* RbSbS$_3$ (P2$_1$, no. 4): r²SCAN+rVV10 shear modulus 11 GPa, E 27 GPa
* La$_3$Ge$_2$ (R$\bar{3}$, no. 148): r2SCAN shear modulus 26.4 GPa, E 67.7 GPa
* SrB2C2 (P4/mbm): r2SCAN shear modulus 95 GPa, E 231 GPa
* ordered Ba$_{0.5}$Sr$_{0.5}$PtO$_3$ (P2$_1$/c, no. 14): r2SCAN shear modulus 39 GPa, E 101 GPa
* Sr$_2$Hf$_2$Ta$_4$N$_9$ (C2/m, no. 12): r2SCAN shear modulus 112 GPa, E 283 GPa
* cubic GeTe: r2SCAN shear modulus 46 GPa, E 106 GPa; vs observed: GeTe (R3m): shear modulus = 20 GPa (resonant ultrasound spectroscopy at room temperature), Young's modulus = 50.9 GPa (resonant ultrasound spectroscopy at room temperature)
* Al3O4(OH) (Cc): r2SCAN shear modulus 151 GPa, E 367 GPa
* Sr$_3$Nb$_6$Cl$_2$F$_{18}$ (P$\bar{3}$m1, no. 164): r2SCAN shear modulus 15 GPa, E 39 GPa
* Mn4AlB5 (Cmcm): r2SCAN shear modulus 148 GPa, E 354 GPa
* Sc6RuTe2 (P-62m): LDA shear modulus 40 GPa, E 103 GPa
* Ti$_5$AlGeSi$_8$ (P$\bar{1}$, no. 2): r2SCAN shear modulus 109 GPa, E 261 GPa
* Pd15CuBeBi7 (P1): r2SCAN shear modulus 20 GPa, E 55 GPa